SiGe [P-6m2] (+2% uniaxial strain along [11-20], other dimensions held) was studied in PET-OMat-S (machine-learned potential), where its E_strain equals 3.763 meV atom⁻¹ and its applied uniaxial stress (σ > 0 for tension) equals 2.741 GPa.
In the lab, BiOCl (P4/nmm) shows a formation enthalpy of -87.3 kcal/mol (298 K). Within MACE-MPA-0+D3(BJ) (machine-learned potential), BiOCl [Pnma] is found to have a ΔH_f of -1.46 eV per atom.
In experiments on Ta (Im-3m), the bulk modulus is 200 GPa (298 K, isothermal). Within DFT-PBE, Ta [Im-3m] is found to have a bulk modulus B_0 of 197 GPa.
Within DFT-PBE, Mg2AlNbO6 [R3] (R3 ordered phase, 46% dissimilar pairs) is found to have a theoretical band gap E_g of 3.78 eV.
As measured, H2NiO2 (P-3m1) has an ordered moment of 2 μB (beta, brucite type, powder, for Ni, neutron diffraction). β-H2NiO2 was studied in r2SCAN+rVV10, where its largest local spin magnetic moment μ_spin equals 1.686 μB.
Within PET-OMAD-S (machine-learned potential), Ba3Lu2S6 [I4/mmm] (remark: without LO-TO splitting) is found to have a top zone-centre optical mode of 349 cm⁻¹.
Within LAK, strontium metaplumbate [Pm-3m] is found to have an isotropic aggregate V_P of 5.383 km/s, an isotropic aggregate V_S of 3.037 km/s and a Debye temperature from elastic wave velocities of 402.1 K.
GaVCGe [P3m1] was studied in MACE-MPA-0 (machine-learned potential), where its elastic constant C44 equals 20.18 GPa.
Within CHGNet 0.3.0 (machine-learned potential), θ-TaN [P-6m2] (+0.5% biaxial strain in the (0001) plane) (remark: without LO-TO splitting) is found to have a top zone-centre optical mode of 545 cm⁻¹.
Within PBE+D3(BJ), ordered WS1.25Se0.75 [P3m1] (under biaxial strain of -1% in the (0001) plane) is found to have an out-of-plane strain ε_⊥ for the (0001) orientation of 0.358 %.
BiSb3SeTe5 [Cm] (+1.6% biaxial strain in the (010) plane) was studied in PBE+D3(BJ), where its mean atomic volume equals 31.8 Å³ per atom.
TiTaNbC3 [P-3m1] (P-3m1 ordered phase, 0% dissimilar pairs) was studied in DFT-PBE (remark: doubtful: it includes the strain energy of another functional's geometry), where its total energy with respect to the P3m1-ordered phase equals 10.27 meV atom⁻¹.
When GaAs (F-43m) is measured, the band gap is 1.42 eV (300 K, bulk). Within GW (G0W0@LDA), zincblende gallium monoarsenide is found to have a theoretical minimum vertical band gap of 0.992 eV.
Within DFT (LDA), TlGaSeTe [P-6m2] is found to have a lowest zone-center optical phonon frequency (negative if imaginary) of 17.60 cm⁻¹.
Pb2TaSnO6 [P4/mmm] was studied in DFT-PBEsol, where its mean atomic volume equals 13.6 Å³ per atom.
Within DFT-PBEsol, Cs2AuInBr6 [P4/mmm] is found to have a density of states within about 0.2 eV of the Fermi energy of 0.093 states/eV per atom.